PBE gives Cs1 F6 Ge1 Rb1 (F-43m) a shear modulus (Hill average) of 6.13 GPa, a Young's modulus (Hill average) of 16.19 GPa, a highest zone-centre vibration of the computed cell of 552.2 cm⁻¹, an energy of mixing from Rb2GeF6 and Cs2GeF6 in the Fm-3m structure of 4.817 meV/atom, a Poisson's ratio (Hill average) of 0.321 and a longitudinal speed of sound in a polycrystal of 2.502 km/s.

MACE-MPA-0 (machine-learned potential) gives Al1 Ga2 N2 P1 (Cm) a shear modulus (Hill average) of 57.14 GPa, a Young's modulus (Hill average) of 145.3 GPa, a Poisson's ratio (Hill average) of 0.271 and a Vickers hardness (empirical estimate) of 8.629 GPa.

EAM (force field) predicts that Pd3 Pt2 (C2/m) has a shear modulus (Hill average) of 64.17 GPa, a Young's modulus (Hill average) of 178.0 GPa, a highest zone-centre vibration of the computed cell of 201.3 cm⁻¹, a Poisson's ratio (Hill average) of 0.387, a longitudinal speed of sound in a polycrystal of 4.657 km/s and a transverse speed of sound in a polycrystal of 1.999 km/s.

MACE-MPA-0 (machine-learned potential) gives MoB4 (Immm) a shear modulus (Hill average) of 211.0 GPa, a Young's modulus (Hill average) of 503.3 GPa, a Poisson's ratio (Hill average) of 0.193, a longitudinal speed of sound in a polycrystal of 10.18 km/s, a transverse speed of sound in a polycrystal of 6.281 km/s and an elastic Debye temperature of 1005 K.

MACE-MPA-0 (machine-learned potential) gives Ge4 Hf1 O16 Si1 Sn2 (P1) a shear modulus (Hill average) of 18.05 GPa, a Young's modulus (Hill average) of 39.33 GPa and a highest zone-centre vibration of the computed cell of 987.7 cm⁻¹.

MACE-MPA-0 (machine-learned potential) gives ordered Zr0.25Hf0.25Ti0.5N (C2/m) a shear modulus (Hill average) of 132.8 GPa, a Young's modulus (Hill average) of 338.9 GPa, a highest zone-centre vibration of the computed cell of 511.6 cm⁻¹, an energy of mixing from ZrTi3N4 and ZrHf3N4 in the C2/m structure of 7.875 meV/atom, a Poisson's ratio (Hill average) of 0.276 and a longitudinal speed of sound in a polycrystal of 7.279 km/s.

SevenNet-l3i5 (machine-learned potential) gives ordered Cd0.5Zn0.5O (P3m1) a shear modulus (Hill average) of 25.76 GPa, a Young's modulus (Hill average) of 71.68 GPa, an elastic constant C11 of 138.3 GPa, an elastic constant C12 of 87.50 GPa, an elastic constant C13 of 90.74 GPa and an elastic constant C33 of 184.6 GPa.

PET-OMat-S (machine-learned potential) gives Eu1 Ge1 N2 (P3m1) a shear modulus (Hill average) of 12.89 GPa, a Young's modulus (Hill average) of 36.77 GPa, an elastic constant C11 of 98.58 GPa, an elastic constant C12 of 57.24 GPa, an elastic constant C13 of 82.38 GPa and an elastic constant C33 of 150.4 GPa.

Experimentally, PbS (Fm-3m) has a shear modulus of 34.3 GPa (isotropic-solid value), a Young's modulus of 84 GPa (cubic, polycrystal, 293 K, isotropic average from single-crystal data), a C11 of 127 GPa (rock salt, 300 K), a C12 of 29.8 GPa (300 K), a C44 of 23 GPa (300 K) and a Poisson's ratio of 0.28 (300 K, ultrasonic pulse-echo). rSCAN predicts that rocksalt PbS has a shear modulus (Hill average) of 33.06 GPa, a Young's modulus (Hill average) of 83.84 GPa, an elastic constant C11 of 143.1 GPa, an elastic constant C12 of 18.78 GPa, an elastic constant C44 of 21.05 GPa and a Poisson's ratio (Hill average) of 0.268.

SevenNet-0 (machine-learned potential) predicts that Ca1 O14 Sn3 Ta4 (R-3m) has a shear modulus (Hill average) of 75.62 GPa, a Young's modulus (Hill average) of 193.3 GPa, a highest zone-centre vibration of the computed cell of 817.6 cm⁻¹, a Poisson's ratio (Hill average) of 0.278, a longitudinal speed of sound in a polycrystal of 5.798 km/s and a transverse speed of sound in a polycrystal of 3.214 km/s.

PET-OMat-S (machine-learned potential) gives C1 Ge1 Si10 (Cm) a shear modulus (Hill average) of 60.24 GPa, a Young's modulus (Hill average) of 147.9 GPa, a highest zone-centre vibration of the computed cell of 684.4 cm⁻¹ and an energy of mixing from GeSi5 and CSi5 in the C2/m structure of -3.341 meV/atom.

PET-OMAD-S (machine-learned potential) gives ordered In0.6Ga0.4P0.8As0.2 (R3m) a shear modulus (Hill average) of 32.49 GPa, a Young's modulus (Hill average) of 83.79 GPa, an elastic constant C11 of 113.3 GPa, an elastic constant C12 of 43.33 GPa, an elastic constant C13 of 38.16 GPa and an elastic constant C33 of 132.2 GPa.

GFN1-xTB (tight binding) gives Al1 Ga2 In3 N6 (P31m) a shear modulus (Hill average) of 36.43 GPa, a Young's modulus (Hill average) of 95.67 GPa, a highest zone-centre vibration of the computed cell of 493.8 cm⁻¹, a Poisson's ratio (Hill average) of 0.313, a Vickers hardness (empirical estimate) of 5.500 GPa and a longitudinal speed of sound in a polycrystal of 4.928 km/s.

PET-OMat-S (machine-learned potential) gives ordered BeZn2Te1.5Se1.5 (Cm) a shear modulus (Hill average) of 28.85 GPa, a Young's modulus (Hill average) of 73.16 GPa, a highest zone-centre vibration of the computed cell of 459.2 cm⁻¹, a Poisson's ratio (Hill average) of 0.268, a longitudinal speed of sound in a polycrystal of 4.216 km/s and a transverse speed of sound in a polycrystal of 2.374 km/s.

PET-OMat-S (machine-learned potential) gives Si6 Ta1 W2 (Fmmm) a shear modulus (Hill average) of 147.8 GPa and a Young's modulus (Hill average) of 356.1 GPa.

PET-OMat-S (machine-learned potential) predicts that Fe2TeSe3 (Pm) has a shear modulus (Hill average) of 80.80 GPa, a Young's modulus (Hill average) of 200.4 GPa, a highest zone-centre vibration of the computed cell of 295.1 cm⁻¹, an energy of mixing from FeTe2 and FeSe2 in the Pnnm structure of 25.69 meV/atom, a Poisson's ratio (Hill average) of 0.240 and a longitudinal speed of sound in a polycrystal of 5.641 km/s.